When the (11-20) face of Ga2InAs2Sb (P3m1) (film 4.3 angstroms in thickness) is calculated with HSE06+D3(BJ), the E_vac − E_CBM is 3.45 eV. When the (100) face of Al4GaAs5 (I-4) (film 4.5 angstroms in thickness) is calculated with PBEsol, the E_vac − E_CBM is 4.61 eV. When the (11-20) surface of Al2PAs (R3m) (13.9 Å film) is calculated with HSE06, the E_vac − E_CBM is 4.33 eV. We ran PBE+D3(BJ) on an ultrathin sheet of MoSSe (P6_3mc) (1-layer-thick film) (remark: doubtful) and found that its E_vac − E_CBM is 4.30 eV. We ran HSE06@PBE on the (11-20) face of AlGaInAs3 (P3m1) (film 4.1 angstroms in thickness) and found that its E_vac − E_CBM is 3.34 eV. We ran r2SCAN+rVV10 on an ultrathin sheet of WSSe (P-3m1) (1-layer-thick film) (remark: doubtful) and found that its E_vac − E_CBM is 4.05 eV. We ran PBE on the (11-20) face of copper indium diselenide (R3m) (film 4.2 angstroms in thickness) and found that its E_vac − E_CBM is 4.10 eV. Experiment gives CuInSe2 (chalcopyrite, I-42d) an electron affinity of 4.58 eV (300 K). When the (010) surface of SnGe2Te3 (Cm) (6.5 Å film) is calculated with PW91, the E_vac − E_CBM is 4.09 eV. We ran HSE06@PBE on an ultrathin sheet of ZrHf3Se8 (C2/m) (layer count 2) and found that its E_vac − E_CBM is 4.69 eV. We ran r2SCAN+D3(BJ) on a (0001) film of AlN (about 15 Å thick, with In for the outermost Al) and found that its E_vac − E_CBM is 2.16 eV. When a neutral S vacancy (next to 3 In) in a sheet of InGaS2 (36-atom cell) is calculated with HSE06 (remark: doubtful), the E_vac − E_CBM is 4.27 eV. We ran PBE0 on the (101) face of SnSi2 (I4_1/amd) (film thickness: 12.0 Å, termination: H) and found that its E_vac − E_CBM is 3.17 eV. When a sheet of CuCl (P42/ncm) (3 layers) is calculated with PBE+D3(BJ), the E_vac − E_CBM is 3.49 eV. We ran revPBE+D3(BJ) on the (010) face of Sr2CN2Cl2 (C2/m) (film 4.2 angstroms in thickness) and found that its E_vac − E_CBM is 1.78 eV. When an ultrathin sheet of Sb2Se2Te (R-3m) (layer count 3) is calculated with revPBE+D3(BJ), the E_vac − E_CBM is 4.47 eV. When an ultrathin sheet of ZrHfS4 (C2/m) (layer count 2) is calculated with PBE+D3(BJ), the E_vac − E_CBM is 5.30 eV. We ran PBEsol on the (010) face of In2YN3 (Immm) (film 9.7 angstroms in thickness) and found that its E_vac − E_CBM is 3.83 eV. When the (100) face of Al4GaSb5 (Imm2) (film 6.5 angstroms in thickness) is calculated with vdW-DF2, the E_vac − E_CBM is 4.57 eV. When the (010) face of Al2GaIn2As5 (Cm) (film 4.1 angstroms in thickness) is calculated with HSE06@PBE, the E_vac − E_CBM is 3.38 eV. We ran PBE0@PBE on the (010) face of Al2GaInN4 (Cm) (film 4.9 angstroms in thickness) and found that its E_vac − E_CBM is 3.69 eV. When the (110) face of chalcopyrite silver indium telluride (film 6.8 angstroms in thickness) is calculated with HSE06@PBE, the E_vac − E_CBM is 4.10 eV. We ran PBE+D3(BJ) on an ultrathin sheet of PtSn2S4Se2 (C2/m) (layer count 2) and found that its E_vac − E_CBM is 5.02 eV. When the (110) surface of zinc-blende CdTe (F-43m) (6.8 Å film) is calculated with PBEsol, the E_vac − E_CBM is 3.68 eV. Experimentally, CdTe (zinc blende, F-43m) has an electron affinity of 4.28 eV (300 K). We ran PBE on the (110) face of rock salt sodium chloride (film 21.8 angstroms in thickness) and found that its E_vac − E_CBM is 1.82 eV. Measurements on NaCl (Fm-3m) find an electron affinity of 0.8 eV (published photoelectric threshold minus luminescence-excitation gap). When the (11-20) face of InNaS2 (R-3m) (film 5.7 angstroms in thickness) is calculated with PBEsol, the E_vac − E_CBM is 3.49 eV. When the (11-20) face of AlScN2 (P3m1) (film 6.7 angstroms in thickness) is calculated with PBE, the E_vac − E_CBM is 1.76 eV. When the (11-20) face of LiCsS (P6_3/mmc) (film 4.3 angstroms in thickness) is calculated with PBEsol, the E_vac − E_CBM is 1.38 eV. When the (100) face of Zn3Cd2MgO6 (C2) (film 10.1 angstroms in thickness) is calculated with PBE, the E_vac − E_CBM is 4.69 eV. When an ultrathin sheet of Pt2PBr (R3m) (layer count 3) is calculated with PBE (remark: doubtful), the E_vac − E_CBM is 5.19 eV. We ran PBEsol on the (101) surface of rutile GeO2 (P42/mnm) (7.2 Å film) and found that its E_vac − E_CBM is 6.21 eV. When the (0001) surface of Rb3Bi (P63/mmc) (11.6 Å film) is calculated with optB86b-vdW, the E_vac − E_CBM is 2.35 eV. When a sheet of As2Te3 is calculated with PBEsol (remark: doubtful: it relaxed to a cell whose proportions differ from the given one's by over 8%), the E_vac − E_CBM is 3.74 eV.